{"compound": "AgCuCdSiTe4", "space_group": "I-4", "system": "temperature: 300", "method": "GGA-PBEsol", "phonon thermal conductivity κph in the best heat-conducting direction at 300 K (Boltzmann transport, PBEsol functional) [W m-1 K-1]": 2.56, "κl,avg (300 K, isotopically pure, BTE, PBEsol) [W m-1 K-1]": 2.47, "4ph share of the total scattering rate of heat-carrying phonons in a PBEsol phonon BTE calculation at 300 K [%]": 21.1, "MFP above which phonons contribute half of κL at 300 K from the Boltzmann transport equation with PBEsol [nm]": 110.3, "phonon thermal conductivity in the a direction at 300 K from the BTE with PBEsol force constants [W m-1 K-1]": 2.56, "PBEsol phonon thermal conductivity in the b direction at 300 K from Boltzmann transport theory [W m-1 K-1]": 2.56}
{"compound": "Al3Sc2Tm3O12 garnet", "system": "temperature: 300, grain: 20", "method": "GGA-PBEsol", "phonon thermal conductivity κph in the best heat-conducting direction at 300 K (Boltzmann transport, PBEsol functional) [W m-1 K-1]": 3.99, "κl,avg (300 K, isotopically pure, BTE, PBEsol) [W m-1 K-1]": 4.04, "4ph share of the total scattering rate of heat-carrying phonons in a PBEsol phonon BTE calculation at 300 K [%]": 4.2, "MFP above which phonons contribute half of κL at 300 K from the Boltzmann transport equation with PBEsol [nm]": 87.6, "phonon thermal conductivity in the a direction at 300 K from the BTE with PBEsol force constants [W m-1 K-1]": 3.99, "PBEsol phonon thermal conductivity in the b direction at 300 K from Boltzmann transport theory [W m-1 K-1]": 3.99}
{"compound": "tetragonal zirconium oxide sulfide", "system": "temperature: 300, grain: 20", "method": "GGA-PBEsol", "phonon thermal conductivity κph in the best heat-conducting direction at 300 K (Boltzmann transport, PBEsol functional) [W m-1 K-1]": 21.45, "κl,avg (300 K, isotopically pure, BTE, PBEsol) [W m-1 K-1]": 19.54, "4ph share of the total scattering rate of heat-carrying phonons in a PBEsol phonon BTE calculation at 300 K [%]": 3.7, "MFP above which phonons contribute half of κL at 300 K from the Boltzmann transport equation with PBEsol [nm]": 22.8, "phonon thermal conductivity in the a direction at 300 K from the BTE with PBEsol force constants [W m-1 K-1]": 21.45, "PBEsol phonon thermal conductivity in the b direction at 300 K from Boltzmann transport theory [W m-1 K-1]": 21.45}
{"compound": "bismuth orthotantalate", "space_group": "Pnna", "system": "temperature: 300", "method": "GGA-PBEsol", "phonon thermal conductivity κph in the best heat-conducting direction at 300 K (Boltzmann transport, PBEsol functional) [W m-1 K-1]": 3.73, "κl,avg (300 K, isotopically pure, BTE, PBEsol) [W m-1 K-1]": 3.04, "4ph share of the total scattering rate of heat-carrying phonons in a PBEsol phonon BTE calculation at 300 K [%]": 10.6, "MFP above which phonons contribute half of κL at 300 K from the Boltzmann transport equation with PBEsol [nm]": 7.0, "phonon thermal conductivity in the a direction at 300 K from the BTE with PBEsol force constants [W m-1 K-1]": 3.73, "PBEsol phonon thermal conductivity in the b direction at 300 K from Boltzmann transport theory [W m-1 K-1]": 2.70}
{"compound": "Zn2Si2SbAs3", "space_group": "C2", "system": "temperature: 300", "method": "GGA-PBEsol", "phonon thermal conductivity κph in the best heat-conducting direction at 300 K (Boltzmann transport, PBEsol functional) [W m-1 K-1]": 15.14, "κl,avg (300 K, isotopically pure, BTE, PBEsol) [W m-1 K-1]": 14.27, "4ph share of the total scattering rate of heat-carrying phonons in a PBEsol phonon BTE calculation at 300 K [%]": 13.3, "MFP above which phonons contribute half of κL at 300 K from the Boltzmann transport equation with PBEsol [nm]": 198.7, "phonon thermal conductivity in the a direction at 300 K from the BTE with PBEsol force constants [W m-1 K-1]": 13.35, "PBEsol phonon thermal conductivity in the b direction at 300 K from Boltzmann transport theory [W m-1 K-1]": 13.29}
{"compound": "γ-diindium triselenide", "system": "temperature: 300", "lab value": "In2Se3 (β, R-3m): thermal conductivity 60 W/(m K) (in the basal plane, 35 nm thick layer, micro-Raman with FEA)", "method": "GGA-PBEsol", "phonon thermal conductivity κph in the best heat-conducting direction at 300 K (Boltzmann transport, PBEsol functional) [W m-1 K-1]": 1.09, "κl,avg (300 K, isotopically pure, BTE, PBEsol) [W m-1 K-1]": 1.10, "4ph share of the total scattering rate of heat-carrying phonons in a PBEsol phonon BTE calculation at 300 K [%]": 10.0, "MFP above which phonons contribute half of κL at 300 K from the Boltzmann transport equation with PBEsol [nm]": 57.5, "phonon thermal conductivity in the a direction at 300 K from the BTE with PBEsol force constants [W m-1 K-1]": 1.09, "PBEsol phonon thermal conductivity in the b direction at 300 K from Boltzmann transport theory [W m-1 K-1]": 1.09}
{"compound": "chalcopyrite copper gallium ditelluride", "space_group": "I-42d", "system": "temperature: 300", "lab value": "thermal conductivity 0.064 W/(cm K) (chalcopyrite)", "method": "GGA-PBEsol", "phonon thermal conductivity κph in the best heat-conducting direction at 300 K (Boltzmann transport, PBEsol functional) [W m-1 K-1]": 12.89, "κl,avg (300 K, isotopically pure, BTE, PBEsol) [W m-1 K-1]": 13.17, "4ph share of the total scattering rate of heat-carrying phonons in a PBEsol phonon BTE calculation at 300 K [%]": 17.3, "MFP above which phonons contribute half of κL at 300 K from the Boltzmann transport equation with PBEsol [nm]": 183.4, "phonon thermal conductivity in the a direction at 300 K from the BTE with PBEsol force constants [W m-1 K-1]": 12.89, "PBEsol phonon thermal conductivity in the b direction at 300 K from Boltzmann transport theory [W m-1 K-1]": 12.89}
{"compound": "GaSc3S6", "space_group": "R3", "system": "temperature: 300", "method": "GGA-PBEsol", "phonon thermal conductivity κph in the best heat-conducting direction at 300 K (Boltzmann transport, PBEsol functional) [W m-1 K-1]": 1.95, "κl,avg (300 K, isotopically pure, BTE, PBEsol) [W m-1 K-1]": 1.73, "4ph share of the total scattering rate of heat-carrying phonons in a PBEsol phonon BTE calculation at 300 K [%]": 11.3, "MFP above which phonons contribute half of κL at 300 K from the Boltzmann transport equation with PBEsol [nm]": 15.0, "phonon thermal conductivity in the a direction at 300 K from the BTE with PBEsol force constants [W m-1 K-1]": 1.62, "PBEsol phonon thermal conductivity in the b direction at 300 K from Boltzmann transport theory [W m-1 K-1]": 1.62}
{"compound": "Ca2TeSe", "space_group": "R3m", "system": "temperature: 300, grain: 20", "method": "GGA-PBEsol", "phonon thermal conductivity κph in the best heat-conducting direction at 300 K (Boltzmann transport, PBEsol functional) [W m-1 K-1]": 1.98, "κl,avg (300 K, isotopically pure, BTE, PBEsol) [W m-1 K-1]": 1.72, "4ph share of the total scattering rate of heat-carrying phonons in a PBEsol phonon BTE calculation at 300 K [%]": 16.1, "MFP above which phonons contribute half of κL at 300 K from the Boltzmann transport equation with PBEsol [nm]": 8.4, "phonon thermal conductivity in the a direction at 300 K from the BTE with PBEsol force constants [W m-1 K-1]": 1.98, "PBEsol phonon thermal conductivity in the b direction at 300 K from Boltzmann transport theory [W m-1 K-1]": 1.98}
{"compound": "ZnRh2O4", "space_group": "Fd-3m", "system": "temperature: 300", "method": "GGA-PBEsol", "phonon thermal conductivity κph in the best heat-conducting direction at 300 K (Boltzmann transport, PBEsol functional) [W m-1 K-1]": 45.29, "κl,avg (300 K, isotopically pure, BTE, PBEsol) [W m-1 K-1]": 47.21, "4ph share of the total scattering rate of heat-carrying phonons in a PBEsol phonon BTE calculation at 300 K [%]": 7.1, "MFP above which phonons contribute half of κL at 300 K from the Boltzmann transport equation with PBEsol [nm]": 135.1, "phonon thermal conductivity in the a direction at 300 K from the BTE with PBEsol force constants [W m-1 K-1]": 45.29, "PBEsol phonon thermal conductivity in the b direction at 300 K from Boltzmann transport theory [W m-1 K-1]": 45.29}
{"compound": "rutile stannic oxide", "system": "temperature: 300", "lab value": "thermal conductivity 55 W/(m K) (rutile, in the basal plane)", "method": "GGA-PBEsol", "phonon thermal conductivity κph in the best heat-conducting direction at 300 K (Boltzmann transport, PBEsol functional) [W m-1 K-1]": 49.94, "κl,avg (300 K, isotopically pure, BTE, PBEsol) [W m-1 K-1]": 40.27, "4ph share of the total scattering rate of heat-carrying phonons in a PBEsol phonon BTE calculation at 300 K [%]": 5.8, "MFP above which phonons contribute half of κL at 300 K from the Boltzmann transport equation with PBEsol [nm]": 69.3, "phonon thermal conductivity in the a direction at 300 K from the BTE with PBEsol force constants [W m-1 K-1]": 32.43, "PBEsol phonon thermal conductivity in the b direction at 300 K from Boltzmann transport theory [W m-1 K-1]": 32.43}
{"compound": "magnesium germanium diarsenide", "space_group": "I-42d", "system": "temperature: 300", "method": "GGA-PBEsol", "phonon thermal conductivity κph in the best heat-conducting direction at 300 K (Boltzmann transport, PBEsol functional) [W m-1 K-1]": 9.51, "κl,avg (300 K, isotopically pure, BTE, PBEsol) [W m-1 K-1]": 9.13, "4ph share of the total scattering rate of heat-carrying phonons in a PBEsol phonon BTE calculation at 300 K [%]": 12.4, "MFP above which phonons contribute half of κL at 300 K from the Boltzmann transport equation with PBEsol [nm]": 116.9, "phonon thermal conductivity in the a direction at 300 K from the BTE with PBEsol force constants [W m-1 K-1]": 8.74, "PBEsol phonon thermal conductivity in the b direction at 300 K from Boltzmann transport theory [W m-1 K-1]": 8.74}
{"compound": "zircon-type lutetium vanadate", "space_group": "I4_1/amd", "system": "temperature: 300, grain: 20", "lab value": "thermal conductivity 8 W/(m K) (single crystal, along c, undoped, approximate literature average)", "method": "GGA-PBEsol", "phonon thermal conductivity κph in the best heat-conducting direction at 300 K (Boltzmann transport, PBEsol functional) [W m-1 K-1]": 7.04, "κl,avg (300 K, isotopically pure, BTE, PBEsol) [W m-1 K-1]": 6.19, "4ph share of the total scattering rate of heat-carrying phonons in a PBEsol phonon BTE calculation at 300 K [%]": 7.3, "MFP above which phonons contribute half of κL at 300 K from the Boltzmann transport equation with PBEsol [nm]": 24.1, "phonon thermal conductivity in the a direction at 300 K from the BTE with PBEsol force constants [W m-1 K-1]": 5.76, "PBEsol phonon thermal conductivity in the b direction at 300 K from Boltzmann transport theory [W m-1 K-1]": 5.76}
{"compound": "α-trisilicon tetranitride", "space_group": "P31c", "system": "temperature: 300, grain: 20", "lab value": "thermal conductivity 59 W/(m K) (300 K)", "method": "GGA-PBEsol", "phonon thermal conductivity κph in the best heat-conducting direction at 300 K (Boltzmann transport, PBEsol functional) [W m-1 K-1]": 142.68, "κl,avg (300 K, isotopically pure, BTE, PBEsol) [W m-1 K-1]": 122.39, "4ph share of the total scattering rate of heat-carrying phonons in a PBEsol phonon BTE calculation at 300 K [%]": 1.8, "MFP above which phonons contribute half of κL at 300 K from the Boltzmann transport equation with PBEsol [nm]": 534.9, "phonon thermal conductivity in the a direction at 300 K from the BTE with PBEsol force constants [W m-1 K-1]": 108.34, "PBEsol phonon thermal conductivity in the b direction at 300 K from Boltzmann transport theory [W m-1 K-1]": 108.34}
{"compound": "chalcopyrite copper gallium disulfide", "space_group": "I-42d", "system": "temperature: 300", "lab value": "thermal conductivity 9.3 W/(m K) (295 K)", "method": "GGA-PBEsol", "phonon thermal conductivity κph in the best heat-conducting direction at 300 K (Boltzmann transport, PBEsol functional) [W m-1 K-1]": 15.53, "κl,avg (300 K, isotopically pure, BTE, PBEsol) [W m-1 K-1]": 14.94, "4ph share of the total scattering rate of heat-carrying phonons in a PBEsol phonon BTE calculation at 300 K [%]": 15.5, "MFP above which phonons contribute half of κL at 300 K from the Boltzmann transport equation with PBEsol [nm]": 254.2, "phonon thermal conductivity in the a direction at 300 K from the BTE with PBEsol force constants [W m-1 K-1]": 14.45, "PBEsol phonon thermal conductivity in the b direction at 300 K from Boltzmann transport theory [W m-1 K-1]": 14.45}
{"compound": "pyrite-type MgSe2", "system": "temperature: 300", "method": "GGA-PBEsol", "phonon thermal conductivity κph in the best heat-conducting direction at 300 K (Boltzmann transport, PBEsol functional) [W m-1 K-1]": 5.61, "κl,avg (300 K, isotopically pure, BTE, PBEsol) [W m-1 K-1]": 6.04, "4ph share of the total scattering rate of heat-carrying phonons in a PBEsol phonon BTE calculation at 300 K [%]": 13.5, "MFP above which phonons contribute half of κL at 300 K from the Boltzmann transport equation with PBEsol [nm]": 27.3, "phonon thermal conductivity in the a direction at 300 K from the BTE with PBEsol force constants [W m-1 K-1]": 5.61, "PBEsol phonon thermal conductivity in the b direction at 300 K from Boltzmann transport theory [W m-1 K-1]": 5.61}